Calculated properties

compound & space group & theory & volume [Å³ per atom] & experimental value \\
\hline
Br3 Cs1 V1 & P6$_3$/mmc, no. 194 & r2SCAN & 32 & volume 31.36 Å³/atom (diffraction) \\
Cu1 Ga1 Se4 Zn2 & I-4, no. 82 & r2SCAN & 22 & - \\
RbBiO2 & C2/c & r2SCAN & 21 & - \\
B2 Ce1 Tc1 & Pnma, no. 62 & r2SCAN & 13 & - \\
H1 Ir1 Zr1 & Cmcm, no. 63 & r2SCAN & 13 & - \\
FeCo3Pt & R3m & r2SCAN & 12 & - \\
Co2Ni5Si & I4/mmm & r2SCAN & 11 & - \\
Ce1 Cs2 I6 & Fm-3m, no. 225 & PBE & 51 & - \\
ordered Cs$_{0.5}$K$_{0.5}$AsO$_3$ & P2$_1$, no. 4 & r2SCAN & 20 & - \\
Ca2ThMn4Ge4 & I4/mmm & r2SCAN & 20 & - \\
Al3 H2 La2 Si1 & Imm2, no. 44 & r2SCAN & 18 & - \\
La2ZnIrO6 & P21/c & r2SCAN & 13 & - \\
LiCoPO4 & Cc & r2SCAN+U & 12 & LiCoPO4 (Pnma): volume 10.11 Å³/atom (300 K, diffraction) \\
PbGePo2 & R3m & r2SCAN+rVV10 & 33 & - \\
Lu1 S2 Tl1 & R-3m, no. 166 & HSE06+D3 & 24 & - \\
K1 Na1 O5 Pr1 Ta1 & P4/nmm, no. 129 & r2SCAN+rVV10 & 15 & - \\
Hg1 Li1 O4 V1 & Cmcm, no. 63 & r2SCAN & 13 & - \\
Cs2 I7 Tl3 & P4/mmm, no. 123 & r2SCAN+rVV10 & 47 & - \\
F3 Sb1 & Cm, no. 8 & PBE+D3 & 17 & F3 Sb1 (Ama2): volume 16.76 Å³/atom (diffraction) \\
Fe1 O6 Rh2 & P4$_2$/mnm, no. 136 & r2SCAN & 10 & - \\
Al1 La3 & Cmcm, no. 63 & r2SCAN & 32 & - \\
Ni1 O2 Zn1 & P4/mmm, no. 123 & r2SCAN+U & 9 & - \\
Be3 Fe1 & I4/mmm, no. 139 & r2SCAN & 8 & - \\
Hf1 Ni1 S2 & P6$_3$mc, no. 186 & r2SCAN & 17 & - \\
O4 Ti1 W1 & C2/m, no. 12 & r2SCAN & 11 & - \\
O1 Pb1 & P2$_1$3, no. 198 & r2SCAN+rVV10 & 19 & O1 Pb1 (P4/nmm): volume 19.65 Å³/atom (30 K, diffraction) \\
MnSeO$_4$·H$_2$O & C2/c, no. 15 & r2SCAN+U & 12 & - \\
Bi1 I6 Li2 Y1 & P2$_1$/m, no. 11 & r2SCAN+D4 & 38 & - \\
Cs1 Fe1 Mn2 Se4 & P2, no. 3 & r2SCAN & 32 & - \\
Cd1 Na4 P2 & R-3m, no. 166 & r2SCAN & 26 & - \\
P2 Ru2 Th1 & Pnma, no. 62 & r2SCAN & 16 & - \\
Ti6HgAlN2 & Fm-3m & r2SCAN & 14 & - \\